DFT results

Task: estimate the r²SCAN+D3(BJ) result for a two-dimensional crystal of AsGe5P5Si [Cm] (2 layers).
Answer: cleavage energy 0.36 J/m²

Task: estimate the LDA result for the Cu(Y)⁰ defect in Cu4PtY [F-43m] (24-atom cell).
Answer: near-Fermi-level density of states (DOS, window half-width ≈ 0.4 eV) 0.417 states/eV per atom

Q: What does PW91 give for Ge3W2 [I4/mmm]?
A: The near-Fermi-level density of states (DOS, window half-width ≈ 0.4 eV) is 0.531 states/eV per atom.

Task: estimate the HSEsol result for AsBr2Pb2Rb(11-20) surface [P-6m2] (4.3 Å film).
Answer: electron affinity χ 2.92 eV

Q: What does optB86b-vdW give for AlSb(110) surface [F-43m] (8.7 Å film)?
A: The ionization energy is 5.00 eV.
Experimentally, it has an ionisation energy of 5.15 eV (single crystal, (110) face, photoelectric threshold).

Q: What does PBEsol give for a neutral O vacancy in a sheet of SnO (36-atom cell)?
A: The z_max − z_min of the atomic positions is 2.480 Å, the mean radial displacement of the defect's first coordination shell (positive outward) is -0.102 Å and the maximum host-atom displacement Δr_max is 0.330 Å.

Task: estimate the PBE+D3(BJ) result for a two-dimensional crystal of HfSe4Ta [C2/m] (4 layers).
Answer: cleavage energy 0.57 J/m²

Q: What does rSCAN give for Br4Cl4Li6V [I4/mmm]?
A: The net spin moment is 0.20 μ_B/atom.

Task: estimate the PBEsol result for La2Cl3Br3 [Pm].
Answer: E_form -2.35 eV/atom

Q: What does r²SCAN+rVV10 give for N substituting for O (site 1 of 12) in WRe3O12 [Pmm2] (8.33% N) (remark: doubtful: the average over energy may be far from the value at the Fermi level itself, and can even change the other way)?
A: The near-Fermi-level density of states (DOS, window half-width ≈ 0.4 eV) is 0.205 states/eV per atom.

Task: estimate the PBE result for a neutral Mg vacancy (next to 3 S and 1 Se) in Mg4S2SeTe [P3m1] (32-atom cell) (remark: doubtful: the moment doesn't fit the electron count, so bands are partly filled on this k-mesh).
Answer: net μ_spin per cell 0.879 Bohr magnetons and largest atomic spin magnetic moment 0.173 Bohr magnetons

Task: estimate the PBE result for the (100) surface of K2S3 [Cmc21] (7.3 Å film).
Answer: electron affinity χ 2.99 eV

Q: What does PBEsol give for the N(i)⁰ defect in AlB2-type B2V [P6/mmm] (24-atom cell, B-rich) (remark: doubtful: it includes the strain energy of another functional's geometry)?
A: The formation enthalpy is 4.63 eV.

Task: estimate the PBEsol result for Al6As3P2Sb(10-10) surface [P31m] (6.0 Å film).
Answer: avg. NN distance rNN 2.387 Å, slab thickness d between the centres of the outermost atoms 4.528 Å and smallest interatomic separation 2.300 Å

Task: estimate the PBE result for cubic PdS2.
Answer: average volume per atom 17.6 Å^3/atom
Experiment gives PdS2 (Pbca) a volume of 18.99 Å³/atom (diffraction).

Q: What does PBE+D3(BJ) give for a two-dimensional crystal of ClCuPSb [P3m1] (2 layers) (remark: doubtful)?
A: The vacuum work function is 6.34 eV.